First-principles data

In the lab, unstrained Ni3Sn (P63/mmc) shows a volume of 12.89 Å³/atom (diffraction). When D019 Ni3Sn (+1.6% equibiaxial strain in (10-10)) is calculated with DFT-LDA, the volume is 12 Å³ per atom.
When dihafnium sulfide (space group P63/mmc) (+2.4% strain applied along the [11-20] axis) is calculated with r2SCAN meta-GGA, the volume is 20 Å³ per atom.
We ran DFT-LDA on Al2NiRuTi2 (space group P-6m2) and found that its volume is 14 Å³ per atom.
We ran r2SCAN+D3(BJ) on GeF4 (space group I-43m) (at 6 GPa) and found that its volume is 12 Å³ per atom.
We ran GGA-PBEsol on HfRuSi (space group Pnma) and found that its volume is 15 Å³ per atom.
When MnCo2Ga3 (space group P4/mmm) (-2.4% biaxial strain in the (110) plane) is calculated with r2SCAN meta-GGA, the volume is 12 Å³ per atom.
We ran r2SCAN+SOC on Ni4Sn5Ge3 (space group P-43m) (+0.8% uniaxial strain along [001]) and found that its volume is 18 Å³ per atom.
We ran GGA-PBEsol on Bi2O6S (space group Ccce) and found that its volume is 13 Å³ per atom.
As measured, unstrained TaAl3 (I4/mmm) has a volume of 15.75 Å³/atom (293 K, diffraction). When D022 tantalum trialuminide (+2% equibiaxial strain in (001)) is calculated with optB86b-vdW, the volume is 16 Å³ per atom.
We ran r2SCAN+rVV10 on Al3InP3Sb (space group Pmm2) (-3% equibiaxial strain in (001)) and found that its volume is 23 Å³ per atom.
We ran r2SCAN+D3(BJ)-ATM on Cd3Mg3S2Se4 (space group P3m1) and found that its volume is 26 Å³ per atom.
We ran MACE-MPA-0 (machine-learned potential) on Al2Ir2Nb3NiZn (space group Amm2) and found that its volume is 15 Å³ per atom.